CdClI in P21/m, +3.6% uniaxial strain along [001]; rev-vdW-DF2; electron effective mass: 0.28 m_e
CaSrO₂ in No. 166, (0001) plane strained biaxially by +2%; PET-OMat-S+D3(BJ) (machine-learned potential); volume: 15.8 Å³/atom
CdUO₄ in No. 166; DFT-r2SCAN (remark: doubtful: the result may have an error that comes from the set-up or the analysis); electron effective mass: 3.55 m_e
Ni₂Co₂GeSi in No. 99; DFT-r2SCAN; magnetic moment: 0.30 μB/atom
Pt₃Te₂ in No. 155; DFT-PBEsol; lowest optical phonon at the zone centre (negative if imaginary): 100.6 cm⁻¹
Ti₂SiMoC₄ in No. 156; MACE-MPA-0 (machine-learned potential); volume: 12.4 Å³/atom
La3Ni2S6 in I4/mmm, +2.4% biaxial strain in the (001) plane; DFT-HSE06; volume: 22.8 Å³/atom
GaIr₂Fe₄Si in No. 115; DFT-PBEsol; theoretical band gap: 0.00 eV
VScMg₂O₆ in No. 146; SevenNet-l3i5 (machine-learned potential); lowest optical phonon at the zone centre (negative if imaginary): 189.6 cm⁻¹
Mg3CdZn3O7 in R3m, +2.4% biaxial strain in the (0001) plane; DFT-PBEsol; theoretical smallest direct gap: 0.643 eV
AgMg₂EuSi in No. 107; DFT-PBEsol; formation energy: -0.35 eV/atom
Mn6GaGe in P4/mmm, +1% biaxial strain in the (100) plane; DFT-r2SCAN; density of states within about 0.2 eV of the Fermi level: 0.704 states/eV per atom; spin polarisation near the Fermi level: -11.80 %; largest spin moment on one atom: 3.878 μB; energy relative to the unstrained cell: 1.187 meV/atom; mean in-plane stress, positive in tension: 1.257 GPa
W₂VSi₆ in No. 71; DFT-r2SCAN; volume: 13.2 Å³/atom
quartz (SiO₂) in No. 154; DD-r2SCANH; theoretical smallest direct gap: 10.68 eV [measured: SiO2 (P42/mnm): optical gap = 8.75 eV (single crystal, 290 K, optical absorption threshold)]
NiAgCo₄ in No. 187; DFT-HSE06; volume: 13.3 Å³/atom
AuGeSb in F-43m, +3% uniaxial strain along [110], other dimensions held; DFT-r2SCAN; reflectance at 589 nm: 66.73 %; refractive index at 589 nm: 2.860; extinction coefficient at 589 nm: 4.414; refractive index at 193 nm: 0.890; extinction coefficient at 193 nm: 2.213